Computed values

| Compound | Space group | Functional | Remark | Top optical phonon [cm⁻¹] | lab value |
|---|---|---|---|---|---|
| CuScSeS | P3m1 | r²SCAN | without LO-TO splitting | 297 | - |
| Cs2PoSeS | Imm2 | PBEsol | without LO-TO splitting | 222 | - |
| beryllium pyrophosphate (Be2P2O7) | C2/m | r2SCAN+rVV10 | without LO-TO splitting | 1226 | - |
| cadmium cyanamide (CdCN2) | R-3m | HSE06 | without LO-TO splitting | 2054 | - |
| RbAuO2 | Cmcm | HSE06 | without LO-TO splitting | 631 | - |
| Cs2TiN2 | Ibam | r2SCAN+rVV10 | without LO-TO splitting | 681 | - |
| Ba2HfWO7 | Ama2 | r2SCAN+rVV10 | without LO-TO splitting | 879 | - |
| Tb3CuGeO7 | P63 | r²SCAN | without LO-TO splitting | 782 | - |
| Rb2GaF7 | P4/mmm | HSE06 | without LO-TO splitting | 635 | - |
| LiZnSb | F-43m | r²SCAN | without LO-TO splitting | 291 | - |
| titanium dioxide-II | Pbcn | r2SCAN+rVV10 | without LO-TO splitting | 828 | TiO2 (rutile, P42/mnm): highest zone-centre phonon = 826 cm⁻¹ (single crystal, B2g mode) |
| cadmium monochloride (CdCl) | C2/m | r2SCAN+rVV10 | without LO-TO splitting | 226 | - |
| Na2BaAg2Se3 | P-4m2 | r2SCAN+rVV10 | without LO-TO splitting | 243 | - |
| Na3F5 | P-3m1 | r²SCAN | without LO-TO splitting | 623 | - |
| rubidium hexafluorogermanate (Rb2GeF6) | P-3m1 | HSE06 | without LO-TO splitting | 605 | - |
| Zn(SeCN)2 | Fdd2 | r²SCAN | without LO-TO splitting | 2197 | - |
| Sr2HfZrO6 | I4/m | r²SCAN | without LO-TO splitting | 819 | - |
| lead(II) oxide (PbO) | P4/nmm | r²SCAN | without LO-TO splitting | 410 | - |
| Li2Si7O15 | Aem2 | r2SCAN+rVV10 | without LO-TO splitting | 1259 | - |
| KVWO6 | P41 | r²SCAN | without LO-TO splitting | 960 | - |
| KI3Cl2 | C2 | r2SCAN+rVV10 | without LO-TO splitting | 247 | - |
| rubidium tin bromide (RbSnBr3) | R3c | r2SCAN+rVV10 | without LO-TO splitting | 177 | - |
| CaGeN2 | I-42d | r2SCAN+rVV10 | without LO-TO splitting | 789 | - |
| Pb2SnF6 | P2/c | r2SCAN+rVV10 | without LO-TO splitting | 440 | - |
| K2AgAs | Cmcm | r2SCAN+rVV10 | without LO-TO splitting | 228 | - |
| boron trioxide (B2O3) | Fdd2 | r²SCAN | without LO-TO splitting | 1530 | - |
| barium disulfide (BaS2) | C2/c | r²SCAN | without LO-TO splitting | 472 | BaS2 (C2/c): highest zone-centre phonon = 474 cm⁻¹ (nanostructure, Raman) |
| zirconium dioxide (ZrO2) | Pbcm | r²SCAN | without LO-TO splitting | 732 | ZrO2 (monoclinic, P21/c): highest zone-centre phonon = 753 cm⁻¹ (powder, Raman spectroscopy) |
| Cs2BiReO6 | C2/c | r²SCAN | without LO-TO splitting | 993 | - |
| AcGaO3 | R-3c | r²SCAN | without LO-TO splitting | 719 | - |
| Ba2ZrSeS3 | Immm | r2SCAN+rVV10 | without LO-TO splitting | 349 | - |
| NaSi2BO6 | I41/a | r²SCAN | without LO-TO splitting | 1193 | - |